Computed values

Bi4SeS5 (P21/m); PBEsol (remark: without LO-TO splitting); highest zone-center phonon frequency 280 cm⁻¹
AsCaIMg (Pmm2, No. 25); LDA (remark: without LO-TO splitting); highest zone-center phonon frequency 351 cm⁻¹
hcp Co; LDA (remark: without LO-TO splitting); highest zone-center phonon frequency 297 cm⁻¹
rhombohedral S2W, -2.25% biaxial strain in (0001), no Poisson relaxation; PBE+D3(BJ) (remark: without LO-TO splitting); highest zone-center phonon frequency 442 cm⁻¹ [measured: S2W (P63/mmc): highest zone-centre phonon 438 cm⁻¹ (at 300 K, by infrared reflectance, on a pressed pellet)]
HgZn3S3Se (P3m1); optB88-vdW (remark: without LO-TO splitting); highest zone-center phonon frequency 324 cm⁻¹
ZrSiS (P4/nmm), -0.5% biaxial strain in the (001) plane; LDA (remark: without LO-TO splitting); highest zone-center phonon frequency 381 cm⁻¹ [measured: unstrained ZrSiS (tetragonal PbFCl-type, P4/nmm): highest zone-centre phonon 347 cm⁻¹ (single crystal, 300 K, Raman spectroscopy)]
AlAsNb2S4 (P-3m1, No. 164); PET-OMat-S (machine-learned potential) (remark: without LO-TO splitting); highest zone-center phonon frequency 429 cm⁻¹
Ag2Hg (P6/mmm, No. 191); PBE+D3(BJ) (remark: without LO-TO splitting); highest zone-center phonon frequency 157 cm⁻¹
HfSSe (P3m1, No. 156), shear strain of +4.5% between the [0001] and [1-100] directions; rev-vdW-DF2 (remark: without LO-TO splitting); highest zone-center phonon frequency 299 cm⁻¹
InTe, nanosheet; CHGNet 0.3.0 (machine-learned potential) (remark: without LO-TO splitting); highest zone-center phonon frequency 167 cm⁻¹
B3Cd4O10Sb (Cm, No. 8); MACE-MPA-0 (machine-learned potential) (remark: without LO-TO splitting); highest zone-center phonon frequency 1292 cm⁻¹
AgClInP (P3m1, No. 156); PBEsol (remark: without LO-TO splitting); highest zone-center phonon frequency 338 cm⁻¹
BBi4GaY2 (P3m1, No. 156); PET-OMat-S (machine-learned potential) (remark: without LO-TO splitting); highest zone-center phonon frequency 427 cm⁻¹
CdKSb (P4/nmm, No. 129), uniaxial [110] strain of +1.5%; r²SCAN (remark: without LO-TO splitting); highest zone-center phonon frequency 143 cm⁻¹
chalcopyrite As2CdSi (I-42d, No. 122); PBEsol (remark: without LO-TO splitting); highest zone-center phonon frequency 380 cm⁻¹
AsPSb2 (P-4m2, No. 115); PBE (remark: without LO-TO splitting); highest zone-center phonon frequency 232 cm⁻¹
beta-Ge3N4 (P63/m); r²SCAN (remark: without LO-TO splitting); highest zone-center phonon frequency 916 cm⁻¹ [measured: Ge3N4 (Fd-3m): highest zone-centre phonon 854 cm⁻¹ (polycrystal, Raman)]
rhombohedral BaO3Ti (R3m, No. 160), (10-10)-plane biaxial strain: +0.8%; rigid-ion Morse (force field) (remark: without LO-TO splitting); highest zone-center phonon frequency 643 cm⁻¹ [measured: unstrained BaO3Ti (R3m): highest zone-centre phonon 522 cm⁻¹ (single crystal, Raman scattering)]
ordered Ga0.5In0.5N (P3m1, No. 156); LDA (remark: without LO-TO splitting); highest zone-center phonon frequency 701 cm⁻¹
rock-salt TeYb, using the EuTe cell parameters; MACE-MPA-0 (machine-learned potential) (remark: without LO-TO splitting); highest zone-center phonon frequency 83 cm⁻¹ [measured: unstrained TeYb (Fm-3m): zone-centre TO phonon 98 cm⁻¹ (IR)]
InYSb2N4 (Pmm2); PET-OMAD-S (machine-learned potential) (remark: without LO-TO splitting); highest zone-center phonon frequency 464 cm⁻¹
Ag3SiP7 (P21/m); PET-OMat-S (machine-learned potential) (remark: without LO-TO splitting); highest zone-center phonon frequency 459 cm⁻¹
cubic ZrO2 (Fm-3m); PBEsol (remark: without LO-TO splitting); highest zone-center phonon frequency 566 cm⁻¹ [measured: ZrO2 (monoclinic, P21/c): highest zone-centre phonon 757 cm⁻¹ (highest Raman-active mode, Raman spectroscopy)]
GePb5Sn2 (Pmm2, No. 25); PET-OMAD-S (machine-learned potential) (remark: without LO-TO splitting); highest zone-center phonon frequency 187 cm⁻¹
InGaPSb (Pmm2), +1% biaxial strain in the (001) plane; LDA (remark: without LO-TO splitting); highest zone-center phonon frequency 307 cm⁻¹
CuInF4 (C2/m), -2.4% biaxial strain in the (001) plane, other dimensions held; PET-OMat-S+D3(BJ) (machine-learned potential) (remark: without LO-TO splitting); highest zone-center phonon frequency 461 cm⁻¹
AsSc (F-43m, No. 216); MS2 (remark: without LO-TO splitting); highest zone-center phonon frequency 262 cm⁻¹
BP (P63/mmc, No. 194); GFN1-xTB (tight binding) (remark: without LO-TO splitting); highest zone-center phonon frequency 918 cm⁻¹ [measured: BP (zinc blende, F-43m): highest zone-centre phonon 794 cm⁻¹ (300 K, Raman scattering)]
Ge5Si9 (R3m, No. 160); MACE-MPA-0 (machine-learned potential) (remark: without LO-TO splitting); highest zone-center phonon frequency 409 cm⁻¹
Mg2PbPt (P63/mmc, No. 194); EAM (force field) (remark: without LO-TO splitting); highest zone-center phonon frequency 269 cm⁻¹
Ga6O (R-3m, No. 166); MACE-MPA-0 (machine-learned potential) (remark: without LO-TO splitting); highest zone-center phonon frequency 506 cm⁻¹
c-BN; MACE-MPA-0+D3(BJ) (machine-learned potential) (remark: without LO-TO splitting); highest zone-center phonon frequency 981 cm⁻¹ [measured: highest zone-centre phonon 1056 cm⁻¹ (zinc blende (cubic), Raman scattering)]